| Compound | Symmetry | Case | measured | Functional | Remark | Result |
|---|---|---|---|---|---|---|
| orthorhombic TaNi5 | Cmmm | (001) biaxial strain, ε = -2.25% | - | DFT-r2SCAN | - | cell volume per atom 11 Å³/atom |
| β-Ga2O3 | C2/m | - | highest zone-centre phonon = 766.9 cm⁻¹ (monoclinic beta, single crystal, 293 K, polarized micro-Raman) | DFT-PBEsol | without LO-TO splitting | top zone-centre optical mode 733 cm-1 |
| tetragonal LaPdAgGa2 | I-4m2 | - | - | SevenNet-l3i5 (machine-learned potential) | - | Hill shear modulus 17.88 GPa; E_Hill 49.98 GPa; elastic tensor component C11 97.21 GPa; elastic tensor component C12 67.91 GPa; elastic tensor component C13 75.84 GPa; elastic tensor component C33 101.6 GPa |
| tetragonal LiCuIn2Te4 | I-42m | - | - | PET-OMat-S (machine-learned potential) | - | Hill shear modulus 14.88 GPa; E_Hill 38.69 GPa; elastic tensor component C11 45.66 GPa; elastic tensor component C12 26.78 GPa; elastic tensor component C13 25.67 GPa; elastic tensor component C33 43.28 GPa |